Simulation summary

Au2CuIn (space group P4/mmm) by PBE => enthalpy of formation -0.08 eV atom⁻¹
Co3Zr3Ge2Si (space group P-6) by PBEsol => density of states at the Fermi level 0.754 states/eV per atom, electron spin polarization in an energy window around E_F -2.90 %, maximum spin magnetic moment on a single atom 0.162 Bohr magnetons
HgCd2BeSe4 (space group Pmm2) by PBEsol (remark: doubtful) => hole eff. mass (directional harmonic avg.) 0.149 m₀
NbLuO4 (space group P-4m2) by r2SCAN (remark: doubtful) => conduction-band effective mass 0.67 m₀
Mo2VSi6 (space group Fmmm) by MACE-MPA-0 (machine-learned potential) => cell volume per atom 13.3 Å³ per atom
L10 PdFe, spins alternating (100) planes by PBE => density of states within about 0.4 eV of the Fermi energy 1.045 states/eV per atom, maximum spin magnetic moment on a single atom 2.842 Bohr magnetons [observed: PdFe (P4/mmm): ordered moment 3.01 μB (for Fe, extrapolated from room temperature to 0 K, by neutron diffraction)]
Cs3CuMnO4 (space group Cmcm) by PBE+U => cell volume per atom 22.0 Å³ per atom
MoSTe (space group F-43m) by r2SCAN => density of states within about 0.4 eV of the Fermi energy 0.665 states/eV per atom
Ge5SiN8 (space group R-3m) by PBEsol => minimum optical phonon frequency ω_min at the Γ point (imaginary modes negative) 149.2 cm-1, orientationally averaged electronic relative permittivity ε_r,∞ 6.559
Ge3Si (space group R3m), +2.4% shear strain between [0001] and [11-20] by PET-OMat-S (machine-learned potential) => elastic strain energy 1.686 meV/atom, shear stress 0.999 GPa
ZrHfAs2P2 (space group Pm) by PBE => density of states within about 0.4 eV of the Fermi energy 0.172 states/eV per atom
LiIrZn2 (space group Fm-3m) by MACE-MPA-0 (machine-learned potential) => cell volume per atom 13.9 Å³ per atom
BaCaHf2O6 (space group P4/mmm) by SevenNet-0 (machine-learned potential) => minimum optical phonon frequency ω_min at the Γ point (imaginary modes negative) -122.8 cm-1
NiRhFe2 (space group P4/mmm) by PET-OMat-S (machine-learned potential) => cell volume per atom 12.5 Å³ per atom
MnSiCO (space group Cm), +1.5% biaxial strain in the (001) plane by MACE-MPA-0 (machine-learned potential) => cell volume per atom 12.1 Å³ per atom
PtSe2, 2D form by r2SCAN (remark: without LO-TO splitting) => ω_max(Γ) 232 cm-1
B6N5As (space group R32), at 1.5 GPa by rev-vdW-DF2 => ΔV/V_0 -3.917 %
Be2KBO3F2 (space group R32), at 5 GPa by PBEsol => static relative permittivity 5.0
GaBaLiF6 (space group P-31c) by SevenNet-0+D3(BJ) (machine-learned potential) => enthalpy of formation -3.19 eV atom⁻¹
tetragonal TlInTe2 (space group I4/mcm) by PBE => cell volume per atom 34.7 Å³ per atom [observed: volume 32.28 Å³/atom (diffraction)]
GeSi2N4 (space group Pm), at 3 GPa by HSE06@PBE => theoretical direct band gap 5.525 eV
FeLiC2O6 (space group R32) by LDA => maximum spin magnetic moment on a single atom 3.996 Bohr magnetons
AlNbTiC (space group P-6m2), +1% uniaxial strain along [0001] by r2SCAN => density of states within about 0.2 eV of the Fermi energy 0.328 states/eV per atom
WMo3Se8 (space group Pmm2) by PBE+D3(BJ) => mass per unit volume 7.737 g/cm³, mean distance to the closest neighbouring atom 2.527 angstrom, unit cell dimension a 3.277 angstrom, lattice parameter b 12.73 angstrom, c lattice constant 5.676 angstrom, average W-site bond length (6 nearest neighbors) 2.531 angstrom
SeS2 (space group C2), -1% biaxial strain in the (010) plane by PET-MAD-S 1.6+D3(BJ) (machine-learned potential) (remark: doubtful: it relaxed to a cell whose proportions differ from the given one's by over 8%) => elastic strain energy 0.593 meV/atom, half-trace of the in-plane stress tensor (compression negative) -0.410 GPa
Bi4Se3Te3 (space group Pm) by PBE+D3 (remark: doubtful: the k-points may have missed a band edge, or a crossing of bands) => conduction-band effective mass 0.12 m₀
AgK2As (space group P63/mmc) by PBEsol (remark: without LO-TO splitting) => ω_max(Γ) 154 cm-1
ZrHfO4 (space group Pc) by r2SCAN => conduction-band effective mass 2.33 m₀
Zn2SnGeN4 (space group Pc), -0.75% uniaxial strain along [001] by PBE => elastic strain energy 0.498 meV/atom, uniaxial stress (tension positive) -1.543 GPa
Co6ZrGe6 (space group P6/mmm) by LDA => density of states within about 0.4 eV of the Fermi energy 0.717 states/eV per atom
In (space group R-3m) by PBE (remark: doubtful: it relaxed to a cell whose proportions differ from the given one's by over 8%) => density of states within about 0.4 eV of the Fermi energy 0.468 states/eV per atom, highest Γ-point phonon frequency of the simulation cell 114.4 cm-1
wurtzite AlN (space group P63mc) by rSCAN => theoretical direct band gap 4.667 eV [observed: band gap 6.2 eV (wurtzite, 300 K, direct)]